Simulation summary

1. C1 Si1 in P3m1, trigonal: optB88-vdW volume 11.2 Å³ per atom; vs lab value: C1 Si1 (24-layer polytype, R3m): volume 10.37 Å³/atom (diffraction)
2. Ag1 Cl1 in P63mc, hexagonal: PBE volume 27.6 Å³ per atom; vs lab value: Ag1 Cl1 (Fm-3m): volume 21.33 Å³/atom (diffraction)